First-principles data

1. monoclinic Cs2Cd2InAlTe6 (C2, #5): HSE06 calculated least direct gap 2.21 eV, density 4.81 g/cm³, energy above competing phases 6 meV/atom
2. tetragonal BiOCl (P4/ncc, #130): HSE06 calculated least direct gap 4.17 eV [experiment: BiOCl (P4/nmm): smallest direct gap 3.5 eV (298 K, optical absorption)]
3. rhombohedral NaBiFeNbO6 (R3, #146): r2SCAN+U calculated least direct gap 2.82 eV, calculated band gap with spin-orbit coupling 2.72 eV
4. cubic Cs2MgCdBr6 (Fm-3m, #225): HSE06 calculated least direct gap 2.86 eV
5. gadolinium gallium garnet (Gd3Ga5O12): HSE06 calculated least direct gap 5.17 eV, calculated band gap with spin-orbit coupling 5.14 eV [experiment: band gap 5.66 eV (single crystal, spectroscopic ellipsometry and transmittance)]
6. monoclinic NiPt2O6 (C2/c, #15): r2SCAN+U calculated least direct gap 1.26 eV, calculated band gap with spin-orbit coupling 1.20 eV
7. ScOI (Pmmn): HSE06 calculated least direct gap 3.37 eV
8. tetragonal Ca2AlTaN4 (I-4, #82): HSE06 calculated least direct gap 4.44 eV, calculated band gap with spin-orbit coupling 4.27 eV, density 4.96 g/cm³, energy above competing phases 108 meV/atom
9. cubic GeBr2Cl2 (F-43m, #216): HSE06 calculated least direct gap 3.54 eV, calculated band gap with spin-orbit coupling 3.44 eV
10. orthorhombic Ga2OSe2 (Cmc21, #36): HSE06 calculated least direct gap 3.37 eV
11. monoclinic LiIn3GaP3TeS (P2, #3): HSE06 calculated least direct gap 1.77 eV
12. MgAl2SiP4 (P-42m): r2SCAN+rVV10 calculated least direct gap 1.54 eV